rhombohedral CoRuSi2Ta2 (space group No. 166) by r2SCAN+rVV10 => density of states within about 0.2 eV of the Fermi level 0.797 states/eV per atom
(100) tetragonal As2LaPd7 surface (space group No. 139), slab thickness = 6.2 Å by GGA-PBEsol => density of states within about 0.2 eV of the Fermi level 0.475 states/eV per atom
tetragonal CoMoTiV (space group No. 99) by OFR2 => density of states within about 0.2 eV of the Fermi level 0.924 states/eV per atom, mean Fermi velocity 2.168 10⁵ m/s
SrAu4ZnIn, (100) film, about 7 Å thick by GGA-PBEsol => density of states within about 0.2 eV of the Fermi level 0.325 states/eV per atom
hexagonal Ni2SnZr (space group No. 194) by r2SCAN+rVV10 => density of states within about 0.2 eV of the Fermi level 0.652 states/eV per atom
(11-20) hexagonal InN2SbTi4 surface (space group No. 187), slab thickness = 6.3 Å by r²SCAN => density of states within about 0.2 eV of the Fermi level 0.589 states/eV per atom
Ca3Ge2In3Rh, film with its surfaces parallel to the (10-10) planes, ~13 Å thick, indexed on the ordered crystal's axes by DFT-LDA => density of states within about 0.2 eV of the Fermi level 0.663 states/eV per atom
(100) orthorhombic Ba2Cu3O5 surface (space group No. 65), slab thickness = 4.0 Å by DFT-LDA => density of states within about 0.2 eV of the Fermi level 0.651 states/eV per atom
Bi2PTi6, film with its surfaces parallel to the (10-10) planes, slab thickness of about 12 Å, indexed in the ordered cell, Ti atoms nearest the surface replaced with Ta by GGA-PBEsol => density of states within about 0.2 eV of the Fermi level 0.819 states/eV per atom
Ir2Ni5Ga (space group Fmmm), (110) surface, 4.2 Å film by HSE => density of states within about 0.2 eV of the Fermi level 0.348 states/eV per atom, spin polarisation near the Fermi level -19.80 %, largest spin moment on one atom 1.074 μB
(001) cubic Ga12Mn surface (space group No. 204), slab thickness = 11.2 Å by r²SCAN => density of states within about 0.2 eV of the Fermi level 0.373 states/eV per atom, spin polarisation near the Fermi level -6.00 %, largest spin moment on one atom 3.766 μB
TiS (space group P63/mmc), (11-20) surface, 14.4 Å film by GGA-PBEsol => density of states within about 0.2 eV of the Fermi level 0.713 states/eV per atom
UCuGa (space group P63/mmc), (11-20) surface, 6.9 Å film by GGA-PBEsol => density of states within about 0.2 eV of the Fermi level 1.649 states/eV per atom, spin polarisation near the Fermi level 46.47 %, largest spin moment on one atom 2.206 μB
(010) monoclinic CaGa2La2Ni4 surface (space group No. 12), slab thickness = 4.1 Å by BEEF-vdW => density of states within about 0.2 eV of the Fermi level 0.658 states/eV per atom
orthorhombic BiSc5 (space group No. 65) by DFT-LDA => density of states within about 0.2 eV of the Fermi level 1.711 states/eV per atom
cubic ErPd2Sn (space group No. 225) by WC => density of states within about 0.2 eV of the Fermi level 4.611 states/eV per atom, mean Fermi velocity 0.746 10⁵ m/s, spin polarisation near the Fermi level -90.21 %, largest spin moment on one atom 2.542 μB; vs measured: ordered moment = 5.7 μB (for Er, rare-earth Mössbauer spectroscopy)
(001) orthorhombic Pt5RhTa6 surface (space group No. 71), slab thickness = 5.9 Å by r2SCAN+SOC => density of states within about 0.2 eV of the Fermi level 0.727 states/eV per atom
(110) tetragonal PdRhSc2 surface (space group No. 123), slab thickness = 11.3 Å by r²SCAN => density of states within about 0.2 eV of the Fermi level 0.602 states/eV per atom
tetragonal Hf3Rh2Ta (space group No. 123) by HSE => density of states within about 0.2 eV of the Fermi level 0.491 states/eV per atom
(11-20) hexagonal GaNiV surface (space group No. 187), slab thickness = 10.1 Å by r²SCAN => density of states within about 0.2 eV of the Fermi level 1.070 states/eV per atom
hexagonal AgPd3 (space group No. 194) by GGA-PBEsol => density of states within about 0.2 eV of the Fermi level 1.186 states/eV per atom
hexagonal Au3Mn (space group No. 194) by optPBE-vdW (remark: not the ground state) => density of states within about 0.2 eV of the Fermi level 0.499 states/eV per atom, spin polarisation near the Fermi level -36.41 %, largest spin moment on one atom 3.971 μB
(100) tetragonal LaMg2Zn2 surface (space group No. 139), slab thickness = 6.5 Å by GGA-PBEsol => density of states within about 0.2 eV of the Fermi level 0.907 states/eV per atom
Nb2W, film with its surfaces parallel to the (001) planes, approximately 10 Å thick, with Mo on the outermost Nb sites by GGA-PBEsol => density of states within about 0.2 eV of the Fermi level 1.558 states/eV per atom
(11-20) rhombohedral Ca2LaN2 surface (space group No. 166), slab thickness = 3.7 Å by r²SCAN => density of states within about 0.2 eV of the Fermi level 0.242 states/eV per atom
(100) tetragonal MgSnZr2 surface (space group No. 139), slab thickness = 6.5 Å by WC => density of states within about 0.2 eV of the Fermi level 0.964 states/eV per atom
La4HfAs5 (space group I4) by HSE => density of states within about 0.2 eV of the Fermi level 0.198 states/eV per atom
(11-20) hexagonal AgAlZr surface (space group No. 194), slab thickness = 9.1 Å by MS0 => density of states within about 0.2 eV of the Fermi level 0.965 states/eV per atom
(001) tetragonal Pd4Te surface (space group No. 114), slab thickness = 8.6 Å by GGA-PBEsol => density of states within about 0.2 eV of the Fermi level 0.804 states/eV per atom
Y4Ag2InGa (space group R-3m), (11-20) surface, 5.1 Å film by r²SCAN => density of states within about 0.2 eV of the Fermi level 0.845 states/eV per atom
Rh3Co7 (space group Amm2), (010) surface, 12.8 Å film by r²SCAN => density of states within about 0.2 eV of the Fermi level 0.789 states/eV per atom, spin polarisation near the Fermi level -60.66 %, largest spin moment on one atom 2.180 μB
Ag2Al (space group Cm) by GGA-PBEsol => density of states within about 0.2 eV of the Fermi level 0.255 states/eV per atom